{"compound": "F5 S1 V1 Zn1", "space_group": "P-1, no. 2", "method": "r²SCAN+U", "magnetic moment per atom [μB/atom]": 0.00}
{"compound": "Ba2 Bi1 O6 Sr1", "space_group": "R-3, no. 148", "method": "r²SCAN", "spin-wave stiffness coefficient [meV Å²]": 673, "exchange stiffness [pJ/m]": 1.6}
{"compound": "dibarium germanate (Ba2GeO4)", "space_group": "P21/c, no. 14", "system": "point defect Sb_Ge", "method": "r²SCAN with HSE06 band edges", "E_c − ε(2−/3−) [eV]": 0.44}
{"compound": "Au1 Sb1 Te1", "space_group": "C2/c, no. 15", "system": "197Au Mössbauer parameters", "method": "r²SCAN+rVV10", "ΔE_Q(Au) [mm/s]": 2.79, "V_zz(Au) [×10²¹ V/m²]": 25.1, "EFG asymmetry parameter η at the Au site": 0.54}
{"compound": "Fe2 Ni1", "space_group": "P-3m1, no. 164", "method": "r²SCAN+SOC", "Fe orbital magnetic moment (spin quantization axis along c) [μ_B]": 0.052, "Fe orbital moment for magnetization along the a axis [μ_B]": 0.054}
{"compound": "Ga1 Na1 Po2", "space_group": "I4/mcm, no. 140", "method": "r²SCAN+rVV10", "V_zz(Ga) [×10²¹ V/m²]": -0.30}
{"compound": "MgZn2-type TbRe2", "method": "r²SCAN", "spectral width of the hyperbolic regime [eV]": 0.00}
{"compound": "γ-GaSe", "space_group": "R3m", "system": "Se vacancy, site 3a at 0 0 0.48", "method": "HSE06", "remark": "further charges may be stable", "zero-phonon line for hole capture in charge state -1 [eV]": 1.20, "Franck–Condon relaxation energy on hole trapping by the -1 charge state [eV]": 0.43, "mean phonon energy of the q → q + 1 hole-capture transition with q = -1 [meV]": 19, "lower bound on the Huang–Rhys factor S for hole capture in charge state -1": 23.1, "classical barrier for nonradiative hole capture in charge state -1 [eV]": 0.34, "peak photon energy emitted if hole capture by the -1 charge state is radiative [eV]": 0.77}
{"compound": "6-manganese tetraphosphide", "method": "r²SCAN+SOC", "remark": "The undoped crystal's own electrons and holes change the coefficient by 10 μV/K or more up to 10¹⁸ per cm³ at 600 K and up to 10¹⁹ at 900 K, and the second set's often at heavier doping and lower temperature too. Those values hang on the gap, and on giving electrons and holes the same relaxation time. r2SCAN usually makes a gap too narrow", "relaxation-time-normalized electrical conductivity of the undoped crystal at 300 K [×10¹⁸ per Ω m s]": 5e-06}
{"compound": "Ba1 Ca1 O2", "space_group": "Pnma, no. 62", "system": "point defect La_Ba, growth conditions most conducive to defect formation", "method": "r²SCAN with HSE06 band edges", "remark": "further charges may be stable", "midgap formation energy [eV]": -0.86}
{"compound": "Tl2HgSiS4", "space_group": "I-42m", "method": "r²SCAN+rVV10", "EFG asymmetry parameter η at the Tl site": 0.56, "V_zz(Hg) [×10²¹ V/m²]": -18.2, "EFG asymmetry parameter η at the Hg site": 0.00, "Hg NQCC (absolute value) [MHz]": 170, "highest NQR transition frequency for Hg [MHz]": 85.1}
{"compound": "BiP3O9", "space_group": "P21/c", "system": "at 600 K", "method": "r²SCAN", "lattice thermal conductivity κ_l in the b direction [W m⁻¹ K⁻¹]": 1.4}
{"compound": "Rb2PtCl6", "space_group": "Fm-3m", "system": "holes", "method": "HSE06+SOC", "thermoelectric power (TEP) at 600 K with doping of 1e+18 per cubic centimetre [μV K⁻¹]": 785, "thermoelectric power (TEP) at 600 K with doping of 1e+19 per cubic centimetre [μV K⁻¹]": 587, "thermoelectric power (TEP) at 600 K with doping of 1e+20 per cubic centimetre [μV K⁻¹]": 388, "thermoelectric power (TEP) at 600 K with doping of 1e+21 per cubic centimetre [μV K⁻¹]": 187}
{"compound": "Hg1 In1 Na1", "space_group": "P-6m2, no. 187", "method": "r²SCAN", "V_zz(Hg) [×10²¹ V/m²]": 34.3, "EFG asymmetry parameter η at the Hg site": 0.00}
{"compound": "rhombohedral perovskite lanthanum aluminium oxide", "system": "H_i–V_Al", "method": "HSE06", "remark": "the host may rearrange around v_Al–H_i(+2); the host may rearrange around v_Al(+2); a lower state of v_Al(+2) may be missing; a level of v_Al–H_i may be missing", "binding energy of the complex (E_F at the VBM, energy cost of separating the pair) [eV]": 1.20}
{"compound": "scheelite hafnium germanate", "system": "point defect Hf_Ge, growth conditions most conducive to defect formation", "method": "r²SCAN with HSE06 band edges", "remark": "further charges may be stable", "midgap formation energy [eV]": 0.65}
{"compound": "Ir2 Rh1 Sn2 Y3 Zn1", "space_group": "Amm2, no. 38", "system": "193Ir Mössbauer parameters", "method": "r²SCAN", "ΔE_Q(Ir) [mm/s]": 5.50, "V_zz(Ir) [×10²¹ V/m²]": 34.1, "EFG asymmetry parameter η at the Ir site": 0.53}
{"compound": "lautite (CuAsS)", "method": "r²SCAN+SOC", "remark": "The undoped crystal's own electrons and holes change the coefficient by 10 μV/K or more up to 10¹⁹ per cm³ at 300 K, up to 10²⁰ at 600 K and up to 10²⁰ at 900 K, and the second set's often at heavier doping and lower temperature too. Those values, of which some even have their sign reversed, hang on the overlap, and on giving electrons and holes the same relaxation time. r2SCAN can close a real gap. HSE06 gives these bands a gap of 0.57 eV", "intrinsic a-axis thermopower at 600 K [μV K⁻¹]": 5}
{"compound": "junction between SiGe (75% Ge) and SiSn (9.375% Sn), strained to Si0.25Ge0.75 (001)", "method": "HSE06+SOC", "remark": "the electron barrier from the first layer into the second missed its lab check", "valence band discontinuity ΔE_v (positive if higher in Si0.25Ge0.75) [eV]": 0.335, "calculated band gap of Si0.90625Sn0.09375 [eV]": 0.804}
{"compound": "distrontium rhodate (Sr2RhO4)", "space_group": "I4/mmm, no. 139", "method": "r²SCAN", "Curie temperature [K]": 262}
{"compound": "Ca2 O6 Sr1 W1", "space_group": "R3, no. 146", "method": "r²SCAN", "Sr RMS displacement per axis at 0 K [Å]": 0.041, "Ca RMS displacement per axis at 0 K [Å]": 0.048, "W RMS displacement per axis at 0 K [Å]": 0.028, "O RMS displacement per axis at 0 K [Å]": 0.058}
{"compound": "Ca4 F2 O7 Si2", "space_group": "P21/c, no. 14", "system": "point defect Mn_Ca, Wyckoff position 4e (0.03, 0.08, 0.32), at the chemical potential limit most favorable to the defect", "method": "r²SCAN with HSE06 band edges", "defect formation energy at the valence band maximum (q = 0) [eV]": 0.37}
{"compound": "Hf3TiO8", "space_group": "I-42m", "system": "Nb on Hf's site, site 4d at 0 0.5 0.25, in the growth that favours it most", "method": "r²SCAN with HSE06 band edges", "remark": "further charges may be stable", "midgap formation energy [eV]": -0.91}
{"compound": "Fe5Pt", "space_group": "Cmmm", "method": "r²SCAN", "V_zz(Pt) [×10²¹ V/m²]": 12.5, "EFG asymmetry parameter η at the Pt site": 0.22}
{"compound": "Ag4 Au1 Ba7", "space_group": "Cm, no. 8", "method": "r²SCAN", "V_zz(Au) [×10²¹ V/m²]": -5.17, "EFG asymmetry parameter η at the Au site": 0.59, "Au NQCC (absolute value) [MHz]": 68.4, "highest NQR transition frequency for Au [MHz]": 36.1}
{"compound": "Cu2ZnGeSe4", "space_group": "I-4", "system": "on the r2SCAN structure", "method": "G₀W₀@r²SCAN", "calculated E_gap [eV]": 0.91, "experiment": "band gap 1.38 eV (powder, diffuse reflectance)"}
{"compound": "Ba2 Mg1 O6 Ru1", "space_group": "Fm-3m, no. 225", "method": "HSE06", "calculated E_gap [eV]": 0.82}
{"compound": "Ba1 Pt3 Si1", "space_group": "P4mm, no. 99", "method": "r²SCAN", "spectral width of the hyperbolic regime [eV]": 0.00}
{"compound": "Ag4 Sb2 Sr1", "space_group": "R-3m, no. 166", "system": "hole carriers", "method": "HSE06+SOC", "(S²σ/τ)_max at T = 900 K [×10¹⁰ W/(m K² s)]": 3.5}
{"compound": "Bi1 Sb3 Te6", "space_group": "Cm, no. 8", "system": "hole carriers", "method": "HSE06+SOC", "thermoelectric power (TEP) at 900 K with doping of 1e+21 per cubic centimetre [μV K⁻¹]": 78}
{"compound": "Au2 Ca1 Ge2 Sr1", "space_group": "P-3m1, no. 164", "method": "r²SCAN", "EFG asymmetry parameter η at the Au site": 0.00, "Au NQCC (absolute value) [MHz]": 442, "highest NQR transition frequency for Au [MHz]": 221, "V_zz(Ge) [×10²¹ V/m²]": 1.96, "Ge NQCC (absolute value) [MHz]": 9.28}
{"compound": "Cs6 In1 S4", "space_group": "P63mc, no. 186", "method": "r²SCAN+rVV10", "magnetic moment per atom [μB/atom]": 0.00}